Computed values

Q: What does r²SCAN give for YBa2Cu3O7 (Pmmm) (+2.25% shear strain between [010] and [100])?
A: The DOS near E_F (about ±0.4 eV) is 0.246 states/eV per atom, the energy relative to the unstrained structure is 2.009 meV/atom and the shear stress σ_s is 2.165 GPa.

Q: What does PBE give for orthorhombic Cd₂SnMgO₄ (Pmm2) (+1.6% biaxial strain in (001), no Poisson relaxation)?
A: The energy relative to the unstrained structure is 3.778 meV/atom and the half-trace of the in-plane stress tensor (compression negative) is 2.392 GPa.

Task: estimate the SevenNet-0 (machine-learned potential) result for tetragonal Ca₂NiVO₆ (P4/mmm).
Answer: G_Hill 66.16 GPa, modulus of elasticity (Hill average) 169.3 GPa, C11 249.9 GPa, C12 86.97 GPa, C13 78.52 GPa and C33 179.5 GPa

Task: estimate the PBEsol result for cubic Ni₃Pd (Pm-3m) (in the unit cell of PdPt₃).
Answer: mean nearest-neighbour distance 2.760 angstrom and ⟨d⟩ from the Ni site to its 12 NNs 2.760 angstrom

Q: What does PBE+U give for K3MnGe2O7 (C2/c)?
A: The lattice parameter a is 8.610 angstrom, the unit cell dimension b is 18.16 angstrom, the cell parameter along the c axis is 7.015 angstrom and the conventional unit cell angle β is 122.1 °.

Task: estimate the PBEsol+D3(BJ) result for hexagonal B₄N₃P (P-6m2).
Answer: directionally averaged hole effective mass (harmonic mean) 0.094 m0

Q: What does LDA give for monoclinic SnSi₅C₂Ge₄ (Cm)?
A: The average volume per atom is 17.5 A^3/atom.

Task: estimate the r²SCAN result for tetragonal Li₂CdSiS₄ (I-4).
Answer: calculated lowest direct band-gap energy E_dir 3.882 eV
Experiment gives Li2CdSiS4 (orthorhombic, Pmn21) a band gap of 3.76 eV.

Task: estimate the LDA result for monoclinic ScBN₂ (Cm) (in the unit cell of AlBN₂).
Answer: DOS near E_F (about ±0.4 eV) 0.200 states/eV per atom

Q: What does PBE give for monoclinic Pt₂Ir₂GeSi₃ (Pm)?
A: The average volume per atom is 15.3 A^3/atom.

Q: What does PBEsol give for rhombohedral ScGaN₂ (R-3m)?
A: The directionally averaged hole effective mass (harmonic mean) is 0.642 m0.

Task: estimate the PET-OMat-S+D3(BJ) (machine-learned potential) result for trigonal selenium (P3₂21) ((10-10) in-plane biaxial strain of -1.2%).
Answer: average volume per atom 25.1 A^3/atom
As measured, unstrained Se (P3121) has a volume of 27.26 Å³/atom (diffraction).

Task: estimate the SevenNet-0 (machine-learned potential) result for tetragonal Sr₃HfZr₂O₉ (P4/mmm).
Answer: formation energy per atom -3.28 eV atom⁻¹

Task: estimate the vdW-DF-C09 result for IrRhNiAl3 (P3m1).
Answer: average volume per atom 13.1 A^3/atom

Task: estimate the PBE+D3(BJ) result for BaCl2 (P-62m).
Answer: lattice parameter a 8.046 angstrom, cell parameter along the c axis 4.618 angstrom, theoretical density 4.007 g/cm^3, mean nearest-neighbour distance 3.134 angstrom and shortest interatomic distance involving Ba 3.038 angstrom
As measured, it has a = 8.113, c = 4.675 Å (hexagonal). As measured, BaCl2 (α, Pnma) has a density of 3.86 g/cm³.

Q: What does PET-OMat-S (machine-learned potential) give for tetragonal perovskite SrTaNO₂ (+4.5% biaxial strain in (100), no Poisson relaxation)?
A: The energy relative to the unstrained structure is 67.97 meV/atom and the half-trace of the in-plane stress tensor (compression negative) is 16.30 GPa.